crystal, symmetry, system, method, remark, result, observed
ferroelectric LiTaO3, R3c, -, PBEsol, doubtful, mh* (harmonic average over directions) 1.830 mₑ, -
TaWCSi, No. 160, -, PBE, -, ΔHf -0.1 eV atom⁻¹, -
paraelectric hexagonal YMnO3, P63/mmc, -, PBE, -, a 3.606 Å; cell length c 11.32 Å; volumetric mass density 4.999 g/cm^3; mean NN distance 1.999 Å, "YMnO3 (hexagonal, P63cm): density = 5.14 g/cm³ (single crystal)"
Mg4CuGaO6, P2/m, at 2 GPa, mBJ, doubtful, mh* (harmonic average over directions) 4.481 mₑ, -
quartz (SiO₂), No. 152, -, PBE, doubtful, Poisson's ratio (Hill) 0.036, "Poisson's ratio = 0.084 (low quartz, 296 K)"
NiPt, No. 156, without spin polarization, revPBE, doubtful, D(E) averaged from about 0.4 eV below to about 0.4 eV above EF 1.954 states/eV per atom, -
zinc-blende AlP, F-43m, -1.2% biaxial strain in the (110) plane, HSE06, -, calculated lowest direct bandgap 4.050 eV, "unstrained AlP (zincblende, F-43m): smallest direct gap = 3.58 eV (300 K)"
GaTe, -, sheet, PBE, -, mean 2D Young's modulus 52.83 N/m, -
Sn₃S₄Se₂, -, sheet, PBE+D3(BJ), -, valence band maximum below the vacuum level 6.1 eV, -
hexagonal HgO, -, "ε_[11̄00] = -0.75%, uniaxial", r2SCAN+D3(BJ)-ATM, -, V/N 16 Å³/atom, unstrained HgO (Imm2): volume = 16.13 Å³/atom (diffraction)
CsCl-type MgSc, -, -, r2SCAN+rVV10, -, D(E) averaged from about 0.2 eV below to about 0.2 eV above EF 1.064 states/eV per atom; Fermi-surface average of vF 3.622 10⁵ m/s, -
GdCo₉Cd₂, No. 166, -, PBE+U, -, largest on-site spin moment 7.040 μB, -
ordered Ta₀.₅Nb₀.₅Co₃, No. 187, "uniaxially strained by +2.4% along [0001], zero transverse strain", PBEsol, -, D(E) averaged from about 0.2 eV below to about 0.2 eV above EF 0.994 states/eV per atom; energy difference ΔE with respect to the unstrained lattice 9.433 meV per atom; axial stress under uniaxial loading (tensile positive) 11.07 GPa, -
KNaHI, No. 99, -, GW (G0W0 from PBE), -, calculated lowest direct bandgap 5.953 eV, -
Na3As-type Na₃Sb, -, +1.6% (0001) biaxial strain, PBEsol, -, calculated lowest direct bandgap 0.379 eV, "unstrained Na3Sb (α, P63/mmc): band gap = 1.1 eV"
ordered Si₀.₅Ge₀.₅, No. 8, -, PET-OMat-S (machine-learned potential), -, total energy with respect to the Pmma-ordered phase -0.758 meV per atom, -
MgZn3O4, I-42m, +1.2% biaxial strain in the (001) plane, PBEsol, -, V/N 12 Å³/atom, -
ordered GeSe₀.₅Te₀.₅, No. 123, -, MACE-MPA-0 (machine-learned potential), -, ΔHf -0.1 eV atom⁻¹, -
Cu₃Ti₄O₁₂, No. 204, -, WC, -, D(E) averaged from about 0.4 eV below to about 0.4 eV above EF 0.306 states/eV per atom, -
InGaNAs, No. 156, +2.4% (0001) biaxial strain, PBE+D3, -, D(E) averaged from about 0.2 eV below to about 0.2 eV above EF 0.280 states/eV per atom; Fermi-surface average of vF 3.843 10⁵ m/s, -
Cd₄S₂SeTe, No. 8, "ε_[010] = +1.5%, uniaxial", PBEsol, -, a 15.74 Å; length of lattice vector b 4.359 Å; cell length c 7.349 Å; volumetric mass density 5.353 g/cm^3; mean NN distance 2.586 Å; shortest Cd nearest-neighbour distance 2.539 Å, -
RuSn₂, No. 136, -, PET-OMAD-S (machine-learned potential), -, V/N 23 Å³/atom, RuSn2 (I4/mcm): volume = 19.37 Å³/atom (diffraction)
ZrGeO₄, No. 26, -, PBE, -, volumetric mass density 5.316 g/cm^3; mean NN distance 1.951 Å; a 3.174 Å; length of lattice vector b 5.235 Å; cell length c 8.567 Å; average of the 7 shortest interatomic distances from the Ge site 2.124 Å, -
LiInO₂, No. 129, +1.5% (001) biaxial strain, HSE06@PBE, -, calculated Eg 2.7 eV, "LiInO2 (I41/amd): optical gap = 4.0 eV (from a Tauc plot, at an unstated temperature, by diffuse reflectance, on a powder)"
Ta₂Al₃C₄, No. 194, -, PBEsol, -, V/N 11 Å³/atom, -
Na₂HfMoO₆, No. 146, "ε_[11̄00] = +1.5%, uniaxial", PBE0@PBE, -, calculated Eg 4.0 eV, -
Al₃As₂Sb, No. 119, +2% (001) biaxial strain, PBE, -, perpendicular strain ε⊥ along the (001) normal -1.952 %, -
Fe2PtPdNi4, Pmmm, -, EAM (force field), -, incompressibility 166 GPa, -
Ta3NbS10, Pm, -, PBE, -, ΔHf -0.6 eV atom⁻¹, -
LaNi₄Cu, No. 187, "ε_[0001] = +1%, uniaxial", PBE, -, calculated Eg 0.0 eV, "unstrained LaNi4Cu (Haucke compound, P6/mmm): band gap = 0 eV (a metal, no gap)"
ordered Sn₀.₇₅Ge₀.₂₅O₂, No. 148, -, rigid-ion Morse (force field), -, incompressibility 244 GPa, -
ordered CdS₀.₅Se₀.₅, No. 156, -, Stillinger-Weber (force field), -, minimum optical phonon frequency ω_min at the Γ point (imaginary modes negative) 55.55 cm⁻¹, -